According to DFT (PBE), Sr2PtO2S2 (Imm2) has a cell parameter a of 4.127 angstrom, a b lattice parameter of 4.600 angstrom, a lattice constant c of 14.16 angstrom, a calculated density of 5.763 g/cc, a mean NN distance of 2.283 angstrom and a minimum distance from O to its nearest neighbors of 2.045 angstrom.

According to PET-OMat-S (machine-learned potential), Na2TaNbO6 (P4/mmm) (-4.5% strain along the [100] axis, no transverse cell relaxation) has an E(ε) − E(0) of 39.17 meV per atom and a longitudinal stress in uniaxial tension (+) or compression (−) of -23.67 GPa.

According to SevenNet-0 (machine-learned potential), CdB2HfO6 (R-3) (at 3 GPa) has a mean atomic volume of 11 Å^3/atom.

At the PBE0@PBE level, SiGe (C2/m) (biaxially strained by -1.5% in the (100) plane) shows a calculated band gap Eg of 1.5 eV. When Si0.5Ge0.5 (alloy, amorphous) is measured, the optical gap is 1.45 eV (film, hydrogenated a-Si,Ge:H, about 50 at.% Ge, glow discharge, Tauc plot).

According to DFT (r2SCAN), MnB2 (P6/mmm) (remark: not the ground state) has an electronic DOS in a window of about ±0.2 eV centered on the Fermi energy of 0.339 states/eV per atom, a mean Fermi velocity ⟨vF⟩ of 4.649 10⁵ m/s, a spin polarization P close to the Fermi level of 3.38 % and a largest on-site spin moment of 2.117 Bohr magnetons. When MnB2 (P6/mmm) is measured, the ordered moment is 2.6 μB (for Mn, 77 K).

At the DFT (r2SCAN) level, LiAlPI (P6_3mc) (remark: doubtful) shows an electronic DOS in a window of about ±0.2 eV centered on the Fermi energy of 0.065 states/eV per atom.

According to MACE-MPA-0 (machine-learned potential), Ge2SnN4 (P2_1/m) has a shear modulus (VRH average) of 50.70 GPa, a VRH Young's modulus of 137.5 GPa, a ν_VRH of 0.356, an empirically predicted hardness HV of 7.656 GPa, a longitudinal acoustic velocity (polycrystalline average) of 6.487 km/s and a polycrystalline shear wave velocity of 3.067 km/s.

According to GW (G₀W₀@PBEsol), MgZnO2 (R-3m) (biaxially strained by -3% in the (0001) plane) has a calculated Eg^dir of 5.219 eV. When MgZnO2 (alloy, P63mc) is measured, the band gap is 4.5 eV (film).

At the DFT (PBE) level, Hf3ZrC2N2 (C2/m) (biaxially strained by +2.4% in the (001) plane) shows a d_max from Zr to its first coordination shell of 2.380 angstrom and an out-of-plane strain normal to (001) of -1.135 %.

According to DFT (PBEsol), Cd2Zn3S4Se (R3m) (0.5 GPa) has an effective mass of electrons of 0.13 m_0.

According to vdW-DF-C09, SnSi3 (P3m1) has a calculated band gap Eg of 0.0 eV.

According to rev-vdW-DF2, Pt3S2Se4 (C2/m) (-2.4% uniaxial strain along [010]) has an electronic DOS in a window of about ±0.2 eV centered on the Fermi energy of 0.149 states/eV per atom, an E(ε) − E(0) of 4.537 meV per atom and a longitudinal stress in uniaxial tension (+) or compression (−) of -2.936 GPa.

At the HSE06@PBE level, SnZnSSe (R3m) shows a calculated Eg^dir of 1.654 eV.

At the PET-OMat-S (machine-learned potential) level, LaGa2 (P6/mmm) (biaxially strained by +1% in the (0001) plane) shows a mean atomic volume of 24 Å^3/atom. In the lab, unstrained LaGa2 (P6/mmm) shows a volume of 23.71 Å³/atom (diffraction).

According to MACE-MPA-0 (machine-learned potential), Ti3Nb2C2N3 (Imm2) (biaxially strained by -2.25% in the (001) plane) has a mean atomic volume of 10 Å^3/atom.

At the SevenNet-l3i5 (machine-learned potential) level, Al2PbSnO6 (P4/mmm) (remark: without LO-TO splitting) shows a highest Γ-point phonon frequency of 747 cm^-1.

According to PET-OMat-S (machine-learned potential), monoclinic Cr3Se4 (uniaxial [010] strain of +0.8%) has a mean atomic volume of 20 Å^3/atom.

According to LAK, RuIr2Co3 (P3m1) (remark: doubtful: it includes the strain energy of another functional's geometry) has a heat of formation of 0.1 eV/atom.

According to DFT (r2SCAN), RbCr3NbO9 (Pmn21) has a largest on-site spin moment of 2.370 Bohr magnetons.

At the DFT (PBE) level, Cr2CN (P-6m2) (uniaxial [0001] strain of -3%) shows a cell parameter a of 2.719 angstrom, a lattice constant c of 10.09 angstrom, a calculated density of 6.686 g/cc, a mean NN distance of 2.010 angstrom, a minimum distance from C to its nearest neighbors of 2.016 angstrom and a d_max from C to its first coordination shell of 2.018 angstrom.

According to DFT (PBE), ZrTiNb2N4 (C2/m) (uniaxial [100] strain of -1%) has a d_max from Ti to its first coordination shell of 2.228 angstrom and an average Poisson strain of 0.312 %.

According to DFT-LDA, AgBiGe2P4 (I-4) ((001)-plane biaxial strain: +2%, cell clamped out of plane) has an electronic DOS in a window of about ±0.2 eV centered on the Fermi energy of 0.194 states/eV per atom, an E(ε) − E(0) of 8.881 meV per atom and an average in-plane stress (tensile positive) of 3.071 GPa.

At the MACE-MPA-0+D3(BJ) (machine-learned potential) level, AlB3N2P2 (Pmm2) shows a lowest zone-center optical phonon frequency (negative if imaginary) of -170.7 cm^-1.

At the DFT (PBEsol) level, wurtzite AlSb (biaxially strained by -1.5% in the (0001) plane) shows a cell parameter a of 4.283 angstrom, a lattice constant c of 7.216 angstrom, a calculated density of 4.308 g/cc, a mean NN distance of 2.644 angstrom, a minimum distance from Sb to its nearest neighbors of 2.644 angstrom and a d_max from Sb to its first coordination shell of 2.673 angstrom. Experiment gives unstrained AlSb (F-43m) a density of 4.26 g/cm³ (300 K).